First-principles data

NaLiSiB3 (space group No. 164) by HSE06 hybrid DFT -> calculated least direct gap 2.27 eV
Ge7Se12Cl4 (space group No. 81) by HSE06+D3 -> calculated least direct gap 2.65 eV, calculated band gap with spin-orbit coupling 2.48 eV, density 4.39 g/cm³, energy above competing phases 8 meV/atom
potassium trivanadate (space group No. 7) by HSE06 hybrid DFT -> calculated least direct gap 3.61 eV; vs measured: KV3O8 (P21/m): smallest direct gap 2.23 eV (powder, diffuse reflectance)
Na2SbOF5 (space group No. 31) by HSE06 hybrid DFT -> calculated least direct gap 4.73 eV, calculated band gap with spin-orbit coupling 4.74 eV
Sr2CaWO6 (space group P21/c) by HSE06 hybrid DFT -> calculated least direct gap 4.75 eV, density 5.94 g/cm³, energy above competing phases -36 meV/atom; vs measured: band gap 3.6 eV (powder, diffuse reflectance)
ordered Sr0.5Ca0.5O (space group No. 123) by HSE06 hybrid DFT -> calculated least direct gap 4.94 eV
CdAl4As4S (space group No. 160) by HSE06 hybrid DFT -> calculated least direct gap 2.38 eV, calculated band gap with spin-orbit coupling 2.16 eV
W2FeOsGe2 (space group No. 115) by HSEsol -> calculated least direct gap 1.13 eV, calculated band gap with spin-orbit coupling 0.38 eV, density 13.62 g/cm³, energy above competing phases 270 meV/atom
PbCu12Zn6Ge5S24 (space group No. 5) by r2SCANh -> calculated least direct gap 1.32 eV, calculated band gap with spin-orbit coupling 1.27 eV, density 4.47 g/cm³, energy above competing phases 73 meV/atom
LiGdHg10Se4S8 (space group No. 1) by HSE06 hybrid DFT -> calculated least direct gap 0.80 eV
K2TiS3 (space group Cmcm) by HSE06 hybrid DFT -> calculated least direct gap 2.05 eV
CuZnPS4 (space group No. 82) by HSE06 hybrid DFT -> calculated least direct gap 3.36 eV
Mg2CdF6 (space group No. 136) by HSE06 hybrid DFT -> calculated least direct gap 7.32 eV, calculated band gap with spin-orbit coupling 7.01 eV
cassiterite (tin dioxide) by r2SCAN+rVV10 -> calculated least direct gap 1.82 eV; vs measured: band gap 3.6 eV (bulk)
ZnGa2GeP4 (space group No. 121) by HSE06 hybrid DFT -> calculated least direct gap 2.16 eV, calculated band gap with spin-orbit coupling 2.03 eV
YGaO3 (space group Pnma) by HSE06 hybrid DFT -> calculated least direct gap 4.86 eV
GdLu2H3O3 (space group No. 119) by HSE06 hybrid DFT -> calculated least direct gap 5.01 eV, calculated band gap with spin-orbit coupling 4.68 eV
LaV3O9 (space group No. 176) by HSE06 hybrid DFT -> calculated least direct gap 4.55 eV
BiAlS3 (space group Cm) by HSE06 hybrid DFT -> calculated least direct gap 3.02 eV, calculated band gap with spin-orbit coupling 2.06 eV
LiBiGa6O12 (space group No. 148) by HSE06 hybrid DFT -> calculated least direct gap 2.89 eV, calculated band gap with spin-orbit coupling 2.80 eV
ZrAl8C7 (space group R-3m) by HSE06 hybrid DFT -> calculated least direct gap 1.04 eV, calculated band gap with spin-orbit coupling 0.30 eV
W4(N2)(N3Br)(N3)22 (space group No. 1) by HSE06+D3 -> calculated least direct gap 2.59 eV, density 2.47 g/cm³
AgMg2GaTe4 (space group No. 121) by HSE06 hybrid DFT -> calculated least direct gap 2.18 eV, calculated band gap with spin-orbit coupling 1.94 eV
Sr8Bi3SbO18 (space group No. 2) by HSE06 hybrid DFT -> calculated least direct gap 2.16 eV, calculated band gap with spin-orbit coupling 2.11 eV
Mg5Ta4O15 (space group No. 1) by HSE06 hybrid DFT -> calculated least direct gap 5.53 eV
MgNi2O4 (space group Imma) by r2SCAN+U -> calculated least direct gap 0.98 eV
K2Ca(SO4)2 (space group R-3m) by HSE06 hybrid DFT -> calculated least direct gap 7.93 eV
CuBe2GaTe4 (space group No. 82) by HSE06 hybrid DFT -> calculated least direct gap 1.87 eV
PbZrO4 (space group P21) by HSE06 hybrid DFT -> calculated least direct gap 2.78 eV
La2IrO6 (space group No. 19) by HSE06 hybrid DFT -> calculated least direct gap 2.17 eV
La2HfO5 (space group No. 62) by HSE06 hybrid DFT -> calculated least direct gap 5.29 eV, calculated band gap with spin-orbit coupling 5.28 eV
Ga4SnS7 (space group No. 7) by HSE06 hybrid DFT -> calculated least direct gap 3.45 eV, calculated band gap with spin-orbit coupling 3.24 eV; vs measured: band gap 3.1 eV, band gap 3.1 eV (monoclinic)